{"formula": "HfN₂Y₂", "sg": "R3̄m", "xc": "GGA-PBEsol", "bulk modulus [GPa]": 123}
{"formula": "MgZr2N3", "sg": "Immm", "xc": "r²SCAN", "bulk modulus [GPa]": 225}
{"formula": "Ag₂S₃Te", "sg": "Cc", "xc": "r²SCAN", "bulk modulus [GPa]": 29}
{"formula": "O₄PbZr", "sg": "P2/c", "xc": "GGA-PBEsol", "bulk modulus [GPa]": 140}
{"formula": "Mo7Tc", "sg": "P4/mmm", "xc": "r²SCAN", "bulk modulus [GPa]": 277}
{"formula": "Cu2HgO4", "sg": "I41/a", "xc": "r²SCAN", "bulk modulus [GPa]": 142}
{"formula": "pyrite-type O₂Sn", "xc": "r²SCAN", "bulk modulus [GPa]": 230, "lab value": "bulk modulus = 307 GPa (powder, diamond-anvil X-ray diffraction)"}
{"formula": "BiZn2VO6", "sg": "Pnma", "xc": "r²SCAN", "bulk modulus [GPa]": 96}